DFT results

tantalum arsenide (I41md, No. 109), uniaxial [001] strain of +1.5%, laterally clamped by SOGGA11 (remark: without LO-TO splitting) → highest optical phonon frequency at Γ 237 cm-1; vs experiment: unstrained TaAs (non-centrosymmetric body-centred tetragonal, I41md): highest zone-centre phonon 260.9 cm⁻¹ (single crystal, 300 K, polarized Raman scattering)
Si5C (P-6m2, No. 187), uniaxial [1-100] strain of -1% by GGA-PBEsol → volume 16.4 Å³ per atom
SrNbNO2 (I4cm), +1% uniaxial strain along [110] by r²SCAN → lowest zone-centre optic mode frequency (negative when imaginary) 62.77 cm-1
ordered CrSe1.25S0.75 (Cm, No. 8) by rVV10 → ρ_calc 5.176 g cm⁻³, mean nearest-neighbor separation 2.371 Å, lattice parameter along the a axis 25.96 Å, unit cell dimension b 3.189 Å, cell parameter along the c axis 5.513 Å, β (conventional cell) 100.7 °
NbCoMo4 (Cmm2, No. 35), in the NbWMo4 lattice by SevenNet-l3i5 (machine-learned potential) (remark: without LO-TO splitting) → highest optical phonon frequency at Γ 196 cm-1
BaSnBiTaO6 (Cm, No. 8) by GGA-PBEsol → bulk modulus K 87 GPa
Rh3Pd3Zn3InGa2 (Cmm2) by r²SCAN (remark: without LO-TO splitting) → highest optical phonon frequency at Γ 234 cm-1
CsRb2GaF6 (P-1, No. 2) by WC → electron band mass 0.49 m_0
Sc2HfIr2 (P-3m1, No. 164), uniaxial [11-20] strain of +2.25% by GGA-PBEsol → volume 19.4 Å³ per atom
Ir2NiPt2 (R-3m) by optPBE-vdW → volume 14.6 Å³ per atom
Pb3Zn2S2Se3 (R3m, No. 160) by GGA-PBEsol (remark: doubtful: this method may have relaxed the cell to another structure than the given one) → lowest zone-centre optic mode frequency (negative when imaginary) 27.50 cm-1
YInTe2 (R-3m, No. 166) by GGA-PBEsol → lowest zone-centre optic mode frequency (negative when imaginary) 59.31 cm-1
SnH3Cl (Cmc21, No. 36), pressure: 4 GPa by rVV10 → lowest zone-centre optic mode frequency (negative when imaginary) 32.86 cm-1
Co4Mn3Fe (Im-3m, No. 229) by SevenNet-l3i5 (machine-learned potential) → volume 10.7 Å³ per atom
YGaSi2 (P4/mmm, No. 123) by GGA-PBEsol (remark: doubtful) → average electron speed at the Fermi level 7.371 10⁵ m/s
KAgTe (P-6m2) by r²SCAN → volume 32.5 Å³ per atom
silicon disulfide (Pna21, No. 33) by DD-RSH-CAM → theoretical electronic band gap 4.84 eV
LaYCoNiSe6 (R3, No. 146) by GGA-PBEsol → bulk modulus K 93 GPa
Au3In (I4/mmm) by MACE-MPA-0 (machine-learned potential) (remark: without LO-TO splitting) → highest optical phonon frequency at Γ 121 cm-1
ScPt6Cu (P4/mmm, No. 123) by GGA-PBEsol → formation energy -0.58 eV/atom
Mg4ZnGa (P4/mmm, No. 123) by HSE (remark: doubtful) → density of states within about 0.2 eV of the Fermi energy 0.258 states/eV per atom
Sc2MoGa5 (I4mm, No. 107) by GGA-PBEsol → elastic stiffness coefficient c33 191.0 GPa, elastic stiffness coefficient c44 55.18 GPa, polycrystalline Poisson's ratio ν (Hill average) 0.327
AuInTe4 (C2/m, No. 12), biaxially strained by -1.5% in the (001) plane by GGA-PBEsol (remark: without LO-TO splitting) → highest optical phonon frequency at Γ 158 cm-1
RuPt5Al6 (C2/m, No. 12) by optB88-vdW (remark: doubtful: it includes the strain energy of another functional's geometry) → ΔE_mix vs. Pm-3m RuAl and Pm-3m PtAl -40.97 meV per atom